Ba12Au5O2 (space group C2/m) by r²SCAN -> calculated energy gap 0.0 eV
CsV(SO4)2 (space group R-3) by r2SCAN+U shifted to the HSE06 gap -> ordinary refractive index at 589 nm 1.67, index of refraction for c-polarized light (589 nm) 1.66
orthorhombic La2Pd8As (space group Amm2) by r²SCAN -> abs(CQ) for As 31.5 MHz, highest ν_NQR(As) 15.9 MHz
rhombohedral Zn6InGa8 (space group R-3) by r²SCAN -> unscreened Drude plasma frequency ħω_p 6.68 eV, lowest principal unscreened plasma frequency 5.24 eV, first (lowest) plasmon energy 13.09 eV, quasi-static Q_LSPR (−ε1/ε2) at 633 nm 1.2, solar absorptivity of the opaque material 15 %, fraction of daylight transmitted by a 10-nm-thick film 9 %
gamma′-GaSe (space group R-3m) by r2SCAN+rVV10 -> shear elastic modulus 20.0 GPa, elastic modulus (E) 49.5 GPa, Poisson's ratio (μ) 0.24, crystallographic density Dx 5.02 g/cm3, bulk modulus (K) 26.9 GPa, universal elastic anisotropy index 2.7 [experimental value: GaSe (P-6m2): bulk modulus 35.5 GPa (synchrotron X-ray diffraction in a diamond anvil cell); GaSe (phase not stated): density 5.03 g/cm³ (298 K)]
orthorhombic K3AgSe4 (space group Immm) by r2SCAN+rVV10 -> colour parameter L* 37, a* 12, CIE b* -18, CIELAB chroma C* 21
KEuPSe4 (space group P21/m) by r2SCAN+rVV10 -> bulk modulus K 21 GPa
hexagonal ZrRu2 (space group P6_3/mmc) by r²SCAN -> PDOS(EF) of zirconium 4d orbitals per eV per atom of Zr 0.63, PDOS(EF) of ruthenium 4d orbitals per eV per atom of Ru 1.02
orthorhombic Sc8Mg (space group Fmmm) by r²SCAN -> (ρλ)_max (worst transport axis) 49.2 ×10⁻¹⁶ Ω m², charge-current spin polarization Pj 6 %
orthorhombic Sc3Rh (space group Immm) by r²SCAN -> Sc 3d orbital occupancy per atom 1.9, band center ε_3d − EF of occupied Sc states -1.43 eV, Rh 4d orbital occupancy per atom 8.4, band center ε_4d − EF of occupied Rh states -2.86 eV
cubic KU2O6 (space group F-43m) by r2SCAN+U -> E_form -3.2 eV per atom
tetragonal Sr2MgAu3Al4 (space group P-4m2) by r²SCAN -> imaginary part of the interband dielectric function at 3 eV 8.7, imaginary part of the interband dielectric function at 5 eV 4.9